Compound; Symmetry; Case; Functional; Remark; Result; expt.
trigonal PbSiN2; P3m1, no. 156; (0001)-plane biaxial strain: -0.5%; LDA; doubtful; average electron effective mass 0.58 m_0; -
hexagonal ordered Mg0.5Zn0.5Se; P63mc, no. 186; (0001)-plane biaxial strain: +3.6%; r2SCAN; -; computed smallest valence-to-conduction band gap at the same k-point 1.802 eV; -
monoclinic Y2ScInN4; P2/m, no. 10; (001)-plane biaxial strain: -0.8%; PBEsol; doubtful; static relative permittivity 56.1; -
cubic AlCu; Fd-3m, no. 227; -; PBE+D3(BJ); -; computed bandgap 0.00 eV; AlCu (body-centered orthorhombic): band gap 0 eV (metallic, no gap)
trigonal CdZrCSe; P3m1, no. 156; +1% strain applied along the [0001] axis; PBE+D2; -; volume per atom 22.2 Å^3/atom; -
tetragonal MgMnCr4O8; I-4m2, no. 119; -; PBE+U; -; net magnetic moment μ 0.36 Bohr magnetons per atom; -
hexagonal K5AuPBi; P63mc, no. 186; -; PBE; doubtful; directionally averaged hole effective mass (harmonic mean) 1.848 m_0; -
gallium(II) telluride; -; two-dimensional (2D) nanosheet, at the lattice parameters of GaSe; LAK; -; ionization potential (IP) 4.75 eV; -
Li2CoSnS4; Fmm2; -; SCAN; -; net magnetic moment μ 0.00 Bohr magnetons per atom; -
monoclinic MnFe2Ni3; P2/m, no. 10; -; r2SCAN; -; "DOS within ~0.2 eV of E_F 0.652 states/eV per atom; spin polarisation of the electronic states near the Fermi level -52.37 %; highest spin magnetic moment among all atomic sites 3.614 Bohr magnetons"; -
monoclinic Sr2Co3O5; C2/m, no. 12; -; PBE+U; -; "a-axis length 8.061 Å; cell parameter along the b axis 7.024 Å; cell length c 10.07 Å; angle β between the conventional lattice vectors a and c 101.4 degrees"; -
m-hafnium dioxide; -; (001)-plane biaxial strain: -1.5%; PBE; -; "a-axis length 5.063 Å; cell parameter along the b axis 5.112 Å; cell length c 5.392 Å; mass density 10.15 g/cm3; average nearest-neighbour interatomic distance 2.058 Å; shortest Hf–X distance (X in the first shell) 2.022 Å"; "HfO2 (P21/c): a = 5.116, b = 5.172, c = 5.295 Å (on the paper's own axes); unstrained HfO2 (monoclinic, P21/c): density 10.3 g/cm³ (powder)"